Computed values

Task: estimate the r²SCAN+D3(BJ) result for orthorhombic Mo2Se3Te (Imm2) (biaxial ε∥ = -1.5%, (010) plane).
Answer: maximum distance from Se to its first-shell neighbors 2.529 Å and (010) out-of-plane strain 0.773 %

Q: What does LDA give for trigonal Be3CS (P3m1) (-3.6% (0001) biaxial strain, out-of-plane dimension fixed)?
A: The theoretical min. direct gap is 1.739 eV.

Q: What does r2SCAN give for orthorhombic ZrTi3Si4 (Pmc2_1) (Pmc21 ordering, 40% unlike pairs)?
A: The density of states within about 0.4 eV of the Fermi energy is 0.362 states/eV per atom and the energy relative to the P21/m ordering is -2.408 meV per atom.

Task: estimate the PBEsol result for trigonal Cu6S4SeTe (P3m1).
Answer: volume 18.3 A^3/atom

Q: What does PBE give for trigonal In2F (P-3m1)?
A: The volume is 21.9 A^3/atom.

Q: What does vdW-DF-cx give for orthorhombic CoPd2Ni3 (Amm2) (-3.6% (001) biaxial strain, out-of-plane dimension fixed)?
A: The magnetic moment per atom is 0.72 μ_B/atom.

In the lab, unstrained VO2 (P42/mnm) shows a volume of 9.77 Å³/atom (diffraction).
Task: estimate the PBEsol result for rutile vanadium dioxide (biaxial ε∥ = -1%, (001) plane).
Answer: volume 9.5 A^3/atom

Task: estimate the r2SCAN result for orthorhombic TiMoAl4 (Amm2) (remark: doubtful: it includes the strain energy of another functional's geometry).
Answer: ΔEf -0.34 eV atom⁻¹

In the lab, unstrained Te (P3121) shows a volume of 33.94 Å³/atom (diffraction).
Q: What does PBE+D3+SOC give for trigonal Te (P3121) (-2% biaxial strain in the (0001) plane)?
A: The volume is 33.0 A^3/atom.

Task: estimate the MACE-MPA-0 (machine-learned potential) result for orthorhombic Cd2ZnTe3 (Imm2) (uniaxial [001] strain of +1.5%).
Answer: frequency of the lowest Γ-point optical mode (negative values denote imaginary frequencies) 35.70 1/cm

Q: What does MACE-MPA-0 (machine-learned potential) give for hexagonal Sn2CGe (P6_3mc) (biaxial ε∥ = -1%, (0001) plane)?
A: The volume is 22.0 A^3/atom.

Q: What does vdW-DF give for Ag5CoSn2 (Pmm2)?
A: The density of states within about 0.2 eV of the Fermi energy is 0.718 states/eV per atom.